MnFe3Pd2Pt2 in P4mm, #99 by r²SCAN => magnetic moment per atom 1.87 Bohr magnetons per atom
perovskite BaZrS3 in Pnma, #62, -4.5% biaxial strain in the (010) plane, other dimensions held by PBE => calculated smallest direct gap 0.776 eV [measured: unstrained BaZrS3 (distorted perovskite, Pnma): band gap 1.85 eV (ceramic, optical measurement)]
Ba3Mn2O5 in Immm by PBE+U => mean atomic volume 17.5 Å3/atom
Mg2ScTa in Pmm2, #25, -2% biaxial strain in the (001) plane by PBEsol => a 2.843 angstrom, lattice parameter b 5.169 angstrom, unit-cell edge length c 5.388 angstrom, theoretical density 5.756 g/cc, avg. NN distance rNN 2.843 angstrom, shortest Ta–neighbor distance in the first coordination shell 2.843 angstrom
NbTiO4 in I-4m2, #119 by r²SCAN => E_form -3.02 eV/atom
PbAu2O4 in I41/a, #88 by r²SCAN => direction-averaged hole mass mh (harmonic mean) 2.059 m₀
CoAg in P-6m2, #187 by WC => D(E) averaged from about 0.2 eV below to about 0.2 eV above EF 1.091 states/eV per atom, average Fermi velocity 3.130 10⁵ m/s, spin polarization P close to the Fermi level -72.04 %, largest local magnetic moment (spin contribution) 1.797 μ_B
V8Mn2O15F5 in Amm2, #38 by PBE+U => a 15.29 angstrom, lattice parameter b 6.403 angstrom, unit-cell edge length c 6.769 angstrom
ordered GaP0.875As0.125 in R3, #146, +2% biaxial strain in the (0001) plane, other dimensions held by PBE (remark: doubtful: the gap is so narrow that the bands may be crossed or inverted) => calculated smallest direct gap 0.128 eV
Ti4Co7Ge6 in Im-3m, #229 by r²SCAN => mean atomic volume 12.9 Å3/atom
alpha-Si3N4, -1.5% uniaxial strain along [0001] by PW91 => electron band mass 0.67 m₀ [measured: Si3N4 (amorphous): electron mass 0.5 m_e (film, approximate value)]
Ba2SrHf3O9 in P4/mmm by SevenNet-l3i5 (machine-learned potential) (remark: without LO-TO splitting) => highest-frequency Γ mode without LO–TO splitting 748 1/cm
LaSbTe in P4/nmm, -1.6% biaxial strain in the (110) plane by PBE => a 4.402 angstrom, unit-cell edge length c 9.488 angstrom, theoretical density 7.016 g/cc, avg. NN distance rNN 3.161 angstrom, shortest Te–neighbor distance in the first coordination shell 3.203 angstrom, longest Te–neighbour distance in the first coordination sphere 3.339 angstrom [measured: unstrained LaSbTe (P4/nmm): a = 4.399, c = 9.566 Å (single crystal, 273 K, single-crystal X-ray diffraction)]
SnSi2O6 in C2, #5 by rigid-ion Morse (force field) => mean atomic volume 14.8 Å3/atom
FeAlF5 in Immm, #71 by vdW-DF2 => largest local magnetic moment (spin contribution) 3.695 μ_B
SnSi3CGe3 in Cm, #8, -2.25% biaxial strain in the (001) plane, other dimensions held by PBE (remark: doubtful: the gap is so narrow that the bands may be inverted) => direction-averaged hole mass mh (harmonic mean) 0.196 m₀